* Sr₂Co₂GaGe in P4mm, #99: GGA-PBEsol density of states within about 0.2 eV of the Fermi level 0.737 states/eV per atom, shear modulus (Hill average) 22.42 GPa, Young's modulus (Hill average) 53.19 GPa, elastic constant C11 115.8 GPa, elastic constant C12 27.35 GPa, elastic constant C13 22.68 GPa
* MoCo₂B₄ in Immm, #71: optB88-vdW density of states within about 0.2 eV of the Fermi level 0.282 states/eV per atom
* HfTi3Ga2N2 in P3m1: GGA-PBEsol formation energy -1.29 eV per atom
* CaZrO3 in R3c: PBEsol0 volume 12.9 Å³ per atom [lab value: CaZrO3 (Pm-3m): volume = 12.99 Å³/atom (diffraction)]
* SrMgS4 in I222: r2SCAN+D3(BJ)-ATM (remark: without LO-TO splitting) highest zone-center phonon frequency 467 cm⁻¹
* NaRbBi₂Se₄ in C2, #5, on the lattice of NaRbBi2S4: r2SCAN+D3(BJ)-ATM (remark: doubtful) mean electronic relative permittivity 8.083, long-wavelength refractive index (mean over directions) 2.843
* Mg₂PbS₃ in P3̄m1, #164, +1% biaxial strain in the (0001) plane: M05 calculated band gap 2.62 eV
* BP in P63/mmc: WC formation energy 0.63 eV per atom [lab value: BP (cubic, F-43m): formation enthalpy = -115.5 kJ/mol (298 K)]
* RbMgN₃O₆ in R3, #146: DD-r2SCANH calculated smallest direct gap 7.092 eV
* InCdGaF6 in P312, +3.6% biaxial strain in the (0001) plane: GGA-PBEsol static dielectric constant 12.4
* Mg₂LuAg in F4̄3m, #216: r2SCAN meta-GGA bulk modulus 59 GPa
* YAuS₂ in R3̄m, #166: GGA-PBEsol calculated smallest direct gap 2.369 eV
* CsK₂InCl₆ in R3̄, #148: HSE06 hybrid DFT highest zone-centre vibration of the computed cell 268.0 cm⁻¹, energy of mixing from K3InCl6 and Cs3InCl6 in the R-3 structure 10.51 meV/atom
* Cd₂HgZnS₄ in R3m, #160: r2SCAN meta-GGA formation energy -0.69 eV per atom
* Sr₂Pb in Fm3̄m, #225: PET-OMAD-S (machine-learned potential) shear modulus (Hill average) 10.83 GPa, Young's modulus (Hill average) 27.63 GPa, elastic constant C11 40.65 GPa, elastic constant C12 10.42 GPa, elastic constant C44 8.65 GPa, Poisson's ratio (Hill average) 0.275
* AgInSb in P4/nmm: r2SCAN meta-GGA volume 25.4 Å³ per atom
* AlSiP in P3m1, #156, -4.5% biaxial strain in the (0001) plane: B3LYP calculated band gap 1.85 eV
* PdB₂O₄ in C2/c, #15, on the lattice of ZnB2O4: r2SCAN meta-GGA mean distance to the nearest neighbour 1.519 Å, mean distance from the Pd site to its 4 nearest neighbours 2.102 Å
* TaTiSi in I4/mmm: MACE-MPA-0 (machine-learned potential) formation energy -0.58 eV per atom
* RbCs₅P₂ in P3m1, #156: r2SCAN+rVV10 (remark: doubtful: it includes the strain energy of another functional's geometry) formation energy -0.31 eV per atom
* BeCd2Zn5S8 in R3m: r2SCAN meta-GGA mean electron effective mass 0.22 electron masses
* SnVAsO₆ in P312, #149: PBEsol+SOC (remark: not the ground state) density of states within about 0.2 eV of the Fermi level 0.463 states/eV per atom, largest spin moment on one atom 1.599 μB, largest orbital moment on one atom, in size 0.030 μB
* ZrAgAl₂ in P4/mmm, #123: PET-OMAD-S (machine-learned potential) volume 17.3 Å³ per atom
* SrMgGa2 in Fm-3m: GGA-PBEsol (remark: without LO-TO splitting) highest zone-center phonon frequency 171 cm⁻¹
* Bi₃SbSe₂Te₄ in R3m, #160, -0.75% uniaxial strain along [1-100]: r2SCAN+D3(BJ) mean transverse strain 0.253 %
* Ga₇P₂As₂Sb₃ in R3m, #160: GGA-PBEsol bulk modulus 62 GPa
* FeCo₅Ge₂ in I4/mmm, #139: GGA-PBEsol net magnetic moment 0.87 μB per atom
* HgZn₃Se₃Te in P3m1, #156: HISS volume 25.5 Å³ per atom
* wurtzite CdTe in P63mc, at 4 GPa: TASK calculated band gap 2.23 eV [lab value: CdTe (P63mc): band gap = 1.47 eV (film, UV-Vis absorption)]
* Mg₃Rh₃In in R3̄m, #166: HSE06 hybrid DFT (remark: doubtful: it includes the strain energy of another functional's geometry) formation energy -0.66 eV per atom
* zincblende zinc selenide in F4̄3m, #216, +5.4% shear strain between [110] and [001]: HSEsol calculated band gap 2.09 eV [lab value: unstrained ZnSe (cubic, F-43m): band gap = 2.6 eV]
* MoRu₂Ni in P6̄m2, #187, at 3 GPa: HSEsol density of states within about 0.2 eV of the Fermi level 0.887 states/eV per atom, mean Fermi velocity 3.995 10⁵ m/s